DFT results

Calculations on a ruthenium atom occupying a cobalt lattice site (Ru_{Co}) (site 4 of 6) in Fe6Co6PtNi [No. 99] (16.7% Ru-doped) with PBE yield a lattice parameter a of 2.827 Å, a lattice constant c of 20.95 Å, a mean dopant-site bond length (CN = 13) of 2.735 Å and a change in average atomic volume of 1.444 %.
As measured, MgCuBi (F-43m) has a = 6.256 Å (cubic fluorite-like). Calculations on half-Heusler MgCuBi with PBEsol yield a lattice parameter a of 6.335 Å.
Experiment gives Li3N (P6/mmm) a = 3.658, c = 3.882 Å (hexagonal) and a density of 1.2954 g/cm³ (hexagonal). Calculations on Li3N [P6/mmm] with PBEsol yield a lattice parameter a of 3.609 Å, a lattice constant c of 3.849 Å, a density of 1.332 g/cm^3, a ⟨dNN⟩ of 2.004 Å and a shortest interatomic distance of 1.925 Å.
Calculations on an antimony atom occupying a niobium lattice site (Sb_{Nb}) (site 3 of 3) in TaNb3N4 [No. 25] (8.33% Sb-doped) with LDA yield a lattice parameter a of 2.928 Å, a unit cell dimension b of 5.744 Å, a lattice constant c of 5.064 Å, a mean dopant-site bond length (CN = 6) of 2.361 Å and a change in average atomic volume of 1.406 %.
Experiment gives TaC (Fm-3m) a = 4.455 Å (cubic) and a density of 14800 kg/m³, or 14.8 g/cm³ (rock salt). Calculations on rock-salt TaC [Fm-3m] with r2SCAN yield a lattice parameter a of 4.463 Å, a density of 14.41 g/cm^3, a ⟨dNN⟩ of 2.232 Å and a shortest interatomic distance of 2.232 Å.
Experimentally, TiS (P-6m2) has a = 3.287, c = 3.21 Å (powder). Calculations on TiS [No. 187] with r2SCAN yield a lattice parameter a of 3.268 Å and a lattice constant c of 3.215 Å.
With PBEsol, we obtain for SiGe [No. 15] a lattice parameter a of 7.858 Å, a unit cell dimension b of 7.857 Å, a lattice constant c of 6.800 Å, a density of 3.900 g/cm^3, a ⟨dNN⟩ of 2.381 Å and a lattice parameter β (conventional cell) of 125.2 °.
Calculations on W7Mo [No. 115] with PBEsol yield a lattice parameter a of 5.035 Å, a lattice constant c of 5.015 Å, a density of 18.06 g/cm^3, a ⟨dNN⟩ of 2.586 Å and an average bond length from Mo to its 14 closest atoms of 2.923 Å.